Simulation summary

compound, space group, system, functional, remark, result, experiment
Li2Al2S3Se, C2, -, rVV10, -, energy of formation -1.4 eV per atom, -
Li3POSe3, "Cm, No. 8", -, PBEsol, without LO-TO splitting, top optical phonon 892 cm⁻¹, -
MoPt2Au, P4/mmm, -, TPSS, doubtful: it includes the strain energy of another functional's geometry, energy of formation -0.2 eV per atom, -
magnetite (Fe3O4), -, under 15 GPa, r²SCAN+rVV10, -, volume 10 Å³ per atom, Fe3O4 (Fd-3m) at ambient pressure: volume = 10.57 Å³/atom (diffraction)
FeCoNi2 intermetallic, "P4/mmm, No. 123", -2% (001) biaxial strain, PBEsol+DMFT, -, largest lasting moment of a d shell in the paramagnet 2.316 μB; largest instantaneous moment of a d shell 2.622 μB, -
MnGa4, Im-3m, at 8 GPa, rMS-RPBEl, -, net moment 0.0 μB per atom, -
Mg3BN3, "P4/mmm, No. 123", -, PBEsol, -, calculated smallest direct gap 0.394 eV, -
Mg3Pt2ZnGa3 intermetallic, "P-62m, No. 189", -, r²SCAN+SOC, -, energy of formation -0.5 eV per atom, -